compound; space group; system; method; remark; result; experiment
SnHfS2Se2; #10; -; r2SCAN+D3(BJ); -; computed electronic band gap 0.00 eV; -
PtTiGe; #119; Ge_i^{×} center, biaxial ε_∥ = +0.8%, (001) plane in the ordered lattice's basis, cell size 24 atoms, μ_i at pure-element values; PBE; doubtful: it includes the strain energy of another functional's geometry; E_form 2.84 eV; -
Fe3Si; Fm-3m; -; PBEsol; -; cell volume per atom 10.7 A^3/atom; volume = 11.24 Å³/atom (diffraction)
ordered Pt3Si1.5Ge0.5; #12; -; PBEsol; -; cell volume per atom 15.2 A^3/atom; -
ordered WGe0.4Si1.6; #107; Nb_W center (site 5 of 5), dopant: Nb, 10%; PBEsol; -; "a 3.228 Å; cell length c 39.67 Å; average of the 10 shortest interatomic distances from the doping site 2.660 Å; change in average atomic volume 0.645 %"; -
ordered InP0.2As0.6Sb0.2; #8; V_As^{×} center (site 2 of 3), simulation box of 30 atoms; r2SCAN; -; "mean outward relaxation of the nearest neighbours around the defect -0.291 Å; maximum host-atom displacement Δr_max 0.864 Å"; -
Si2C3; #12; -; Tersoff (force field); doubtful: it relaxed to a cell whose proportions differ from the given one's by over 8%; cell volume per atom 9.6 A^3/atom; -
TiRuO4; Cmmm; (010) surface, 13.2 Å film; r2SCAN+rVV10; -; work function 6.01 eV; -